Simulation summary

At the r2SCAN level, Sr₂Rh₁₂Si₇ (P6̄) shows a V/N of 15 Å3/atom.
At the r2SCAN+U level, Cs2PuCl4 (I4/mmm) shows a V/N of 39 Å3/atom.
At the r2SCAN+rVV10 level, Na₃TcCl₈ (C222) shows a V/N of 25 Å3/atom.
At the r2SCAN level, Ca₂Pd₆ZnB (R3̄m) shows a V/N of 18 Å3/atom.
According to r2SCAN+rVV10, SrIrSb (C2/m) has a V/N of 26 Å3/atom.
According to r2SCAN, La2Cu2Al (Immm) has a V/N of 22 Å3/atom.
According to r2SCAN+U, Sr₂MnV₂O₈(OH) (P2₁) has a V/N of 13 Å3/atom.
At the r2SCAN+rVV10 level, EuUTe₄ (Imm2) shows a V/N of 32 Å3/atom.
According to r2SCAN, Sc₂Pd₂Si₃ (Cmcm) has a V/N of 16 Å3/atom.
According to r2SCAN, MgZrIn2 (P4/mmm) has a V/N of 21 Å3/atom.
At the r2SCAN+rVV10 level, C₁₄H₁₂MnNO₃ (P1̄) shows a V/N of 10 Å3/atom.
At the r2SCAN level, Ca₂YIn₂ (P4/mbm) shows a V/N of 31 Å3/atom.
According to r2SCAN+U, Rb2AlNp3O12 (C2/m) has a V/N of 17 Å3/atom.
At the r2SCAN level, ZrCoRu2C (P4/mmm) shows a V/N of 13 Å3/atom.
According to r2SCAN, Li₃ReO₄ (P2/c) has a V/N of 9 Å3/atom.
According to r2SCAN, Co4Ni4Ir (C2/m) has a V/N of 11 Å3/atom.
According to r2SCAN, Ca3Ge5 (Cmcm) has a V/N of 23 Å3/atom.
At the r2SCAN level, Na₄IrSbO₆ (C2) shows a V/N of 11 Å3/atom.
At the r2SCAN level, CoRh₂Al₄ (P4/mmm) shows a V/N of 14 Å3/atom.
According to r2SCAN, ScCuAuGa (F4̄3m) has a V/N of 16 Å3/atom.
According to r2SCAN+rVV10, C₆H₁₃N₃O₂S (P1̄) has a V/N of 9 Å3/atom. In the lab, it shows a volume of 9.25 Å³/atom (173 K, diffraction).
At the r2SCAN+rVV10 level, CsCu₂BrCl₂ (P2₁/m) shows a V/N of 25 Å3/atom.
At the r2SCAN level, La₃RuIn (P2₁/m) shows a V/N of 30 Å3/atom.
At the r2SCAN level, Ni₈Si₂B (C2/m) shows a V/N of 10 Å3/atom.
According to r2SCAN+rVV10, RbCrP2Se3S4 (C2) has a V/N of 26 Å3/atom.
According to r2SCAN, Mg₃Au (P6₃/mmc) has a V/N of 20 Å3/atom. When it is measured, the volume is 19.72 Å³/atom (diffraction).
At the r2SCAN level, MnNiP (Pnma) shows a V/N of 12 Å3/atom.
According to r2SCAN+rVV10, Sr₂MnSbSe₅ (Cmc2₁) has a V/N of 27 Å3/atom.
According to r2SCAN, Cr2GeN (R-3m) has a V/N of 12 Å3/atom.
According to r2SCAN, Nb₆W₅Mn (Immm) has a V/N of 17 Å3/atom.
At the r2SCAN level, Y₃SnCN (P3̄m1) shows a V/N of 20 Å3/atom.
At the r2SCAN+rVV10 level, CdZnGeSe4 (I-4) shows a V/N of 25 Å3/atom.